Simulation summary

Formula	Symmetry	Case	Method	Remark	Result	experiment
Sr2IrO5	Pnma	(001) surface	r2SCAN meta-GGA	-	VBM depth below vacuum 3.71 eV	-
CuPd$_{23}$Sb$_{12}$Te$_{12}$	R3	-	r2SCAN meta-GGA	-	density ρ 8.97 g/cm^3; ΔE vs. competing phases 11 meV atom⁻¹; cohesive energy 3.63 eV/atom; electronic density of states at the Fermi level N(E$_F$) 0.44 per eV per atom	-
Ca$_4$In$_2$N (calcium indium nitride)	I4$_1$/amd	(101) surface plane	RPBE	-	DFT-RPBE adsorption energy E$_{ad}$ of molecularly adsorbed N$_2$ -0.22 eV	-
OsPdSb6	C2/m	-	r2SCAN+rVV10	-	shear modulus of elasticity 57 GPa; elastic modulus 144 GPa	-
In$_3$CrF$_6$ (indium chromium fluoride)	R$\bar{3}$	-	r2SCAN+U	-	bulk modulus B$_0$ 25 GPa	-
K$_4$CrO$_4$ (potassium chromium oxide)	P$\bar{1}$	-	r2SCAN meta-GGA	-	shear modulus of elasticity 14 GPa; elastic modulus 37 GPa	-
Nb$_2$Te (niobium telluride)	P4/nmm	-	vdW-DF3-opt2	-	formation energy -0.28 eV/atom	-
2H-AlAgO$_2$	-	-	r2SCAN+rVV10	-	average volume per atom 10.9 Å3/atom	volume 11.09 Å³/atom (diffraction)
SrLaScO4	Cmc21	-	PBEsol ΔSCF, scaled to measurement	-	est. first 4f-to-5d transition energy of Ce(III) in absorption 3.46 eV	-
La2Mo3O12	C2/c	-	r2SCAN+U	-	formation energy -2.64 eV/atom	formation enthalpy -4324 kJ/mol (monoclinic)
La-Co-Ga compound LaCo$_3$Ga$_2$	P6/mmm	-	r2SCAN meta-GGA	-	density ρ 8.11 g/cm^3; ΔE vs. competing phases 158 meV atom⁻¹; cohesive energy 4.22 eV/atom; electronic density of states at the Fermi level N(E$_F$) 0.71 per eV per atom	-
MgSc$_2$O$_4$ (magnesium scandium oxide)	Fd$\bar{3}$m	$\mathrm{H_{i}}$ defect	r2SCAN, against HSE06's band edges	-	position of the defect's donor level below E$_{CBM}$ 1.31 eV; energy of the defect's acceptor level (E$_{VBM}$ = 0) 4.42 eV; deepest defect level measured from the nearest band edge 1.31 eV; ΔE$_{form}$(H_i, q = +1, E$_F$ = E$_{VBM}$) for a H$_2$ gas reservoir -1.74 eV	-
CaIr$_2$O$_6$ (calcium iridium oxide)	P$\bar{3}$1m	-	HSE06 hybrid DFT	-	calculated minimum direct band gap 1.74 eV; density ρ 7.43 g/cm^3; ΔE vs. competing phases 20 meV atom⁻¹	-
Nb3Cu2	I4/mmm	(110) surface	r2SCAN meta-GGA	-	surface energy γ 2.07 J/m2	-
LaSb$_3$O$_9$	P2$_1$/m	-	HSE06 hybrid DFT	-	calculated VBM–CBM gap 3.31 eV	-
In$_{28}$Ga$_3$AlO$_{48}$ (indium gallium aluminum oxide)	P$\bar{1}$	-	r2SCAN meta-GGA	-	formation energy -1.90 eV/atom	-
Sr$_4$CoNbO$_8$ (strontium cobalt niobium oxide)	Cmmm	-	r2SCAN+rVV10	-	shear modulus of elasticity 85 GPa; elastic modulus 213 GPa	-
Gd-Co-Sn compound Gd$_2$CoSn$_6$	Cmmm	-	r2SCAN meta-GGA	-	bulk modulus B$_0$ 67 GPa	-
cobalt blue (Al$_2$CoO$_4$)	-	-	r2SCAN meta-GGA	-	net spin moment 0.00 μB/atom	-
La$_3$V$_2$N$_6$ (lanthanum vanadium nitride)	I4/mmm	-	r2SCAN meta-GGA	-	bulk modulus B$_0$ 163 GPa	-
Ni$_8$Pb$_7$SiI$_8$O$_{48}$	P1	-	HSE06 hybrid DFT	-	density ρ 6.23 g/cm^3; ΔE vs. competing phases 43 meV atom⁻¹	-
MgNiSi$_2$ (magnesium nickel silicide)	P2$_1$/m	(100) surface plane, non-spin-polarized	r2SCAN meta-GGA	-	surface energy γ 1.14 J/m2	-
GdMoO$_5$ (gadolinium molybdenum oxide)	P2$_1$/c	-	r2SCAN meta-GGA	-	shear modulus of elasticity 29 GPa; elastic modulus 77 GPa	-
Hf$_2$Se$_3$S$_3$	Pm	-	r2SCAN+rVV10	-	formation energy -1.30 eV/atom	-
Mg2ZrO4	Imma	-	r2SCAN meta-GGA	-	net spin moment 0.00 μB/atom	-
Fe-Co compound Fe$_5$Co$_4$	I4/mmm	(110) surface plane	BEEF-vdW, on RPBE's structures	-	E$_{ads}$(O) from BEEF-vdW -0.77 eV	-
KCaCl3	Cmcm	-	r2SCAN meta-GGA	-	density ρ 2.23 g/cm^3; ΔE vs. competing phases -14 meV atom⁻¹; cohesive energy 3.92 eV/atom	KCaCl3 (chlorocalcite, Pnma): density 2.155 g/cm³ (calculated from unit cell, X-ray)
ZnBeTe$_2$ (zinc beryllium telluride)	I$\bar{4}$2d	(110) surface plane, slab: large	the study of adsorption in HSE06 (starting from r2SCAN+rVV10's structures)	-	CO adsorption energy (HSE06) -0.66 eV	-
CaHfN2	R-3m	-	r2SCAN meta-GGA	without LO-TO splitting	ω$_{max}$(Γ) 633 cm⁻¹	-
AgMnF6	#2	-	r2SCAN+U	-	density ρ 4.53 g/cm^3; ΔE vs. competing phases -54 meV atom⁻¹	-
Ge$_2$SiSe$_6$	I$\bar{4}$2d	-	r2SCAN+rVV10	-	formation energy -0.37 eV/atom	-
huntite-type YGa$_3$B$_4$O$_{12}$	-	-	r2SCAN meta-GGA	-	density ρ 4.62 g/cm^3; ΔE vs. competing phases 5 meV atom⁻¹; cohesive energy 6.17 eV/atom	-